| Crystal | Symmetry | Case | Method | Remark | Result | experiment |
|---|---|---|---|---|---|---|
| orthorhombic Zr₃Ru₂FeAs₃ | Ima2 | - | GGA-PBE | - | unit-cell edge length a 7.451 Å; length of lattice vector b 11.66 Å; c 6.790 Å | - |
| tetragonal Fe₂Co₅Ni | P4/mmm | - | EAM (force field) | - | lowest optical-branch frequency at the BZ center (negative for an imaginary mode) 79.53 cm^-1 | - |
| rhombohedral Rh₄SiAs | R3̄m | - | PET-OMat-S (machine-learned potential) | - | lowest optical-branch frequency at the BZ center (negative for an imaginary mode) 116.6 cm^-1 | - |
| orthorhombic CsTiTeSe | Pmm2 | - | optB88-vdW | - | DOS within ~0.2 eV of EF 0.735 states/eV per atom; mean carrier speed at the Fermi energy 1.267 10⁵ m/s; spin polarization P close to the Fermi level 95.20 %; largest atomic spin magnetic moment 0.922 μB | - |
| tetragonal Cu₂Sb | P4/nmm | under biaxial strain of -0.75% in the (001) plane | PET-OMAD-S (machine-learned potential) | - | volume per atom 16 Å3/atom | unstrained Cu2Sb (P4/nmm): volume = 16.28 Å³/atom (diffraction) |
| monoclinic Pb₅SnS₄Se₂ | C2/m | [010] axis strained uniaxially by +1.5% | GGA-PBE | doubtful: the gap is so narrow that the bands may be inverted | mh* (harmonic average over directions) 0.126 m_e | - |
| rhombohedral BaTiO₃ | - | [0001] axis strained uniaxially by -3% | rigid-ion Morse (force field) | doubtful | volume per atom 13 Å3/atom | unstrained BaTiO3 (R3m): volume = 12.85 Å³/atom (diffraction) |
| orthorhombic BN | Fmm2 | +2.4% biaxial (010) strain at constant perpendicular cell length | rev-vdW-DF2 | without LO-TO splitting | ω_max(Γ) 1214 cm^-1 | unstrained BN (hexagonal, AA' stacking, P63/mmc): highest zone-centre phonon = 1367 cm⁻¹ (infrared spectroscopy) |
| tetragonal ordered Cd₀.₅Hg₀.₅S | P4̄m2 | +2% strain along [110], no Poisson relaxation | Stillinger-Weber (force field) | without LO-TO splitting | ω_max(Γ) 362 cm^-1 | - |
| orthorhombic Ti₈CN₇ | Cmmm | under biaxial strain of +2% in the (001) plane | PET-OMat-S (machine-learned potential) | - | volume per atom 10 Å3/atom | - |
| orthorhombic RuGeS₄ | Cmmm | pressurized to 2.5 GPa | GGA-PBE | - | volume per atom 18 Å3/atom | - |
| trigonal Rb₅Hg₃ | P3m1 | - | GGA-PBEsol | doubtful: it includes the strain energy of another functional's geometry | formation energy per atom -0.1 eV atom⁻¹ | - |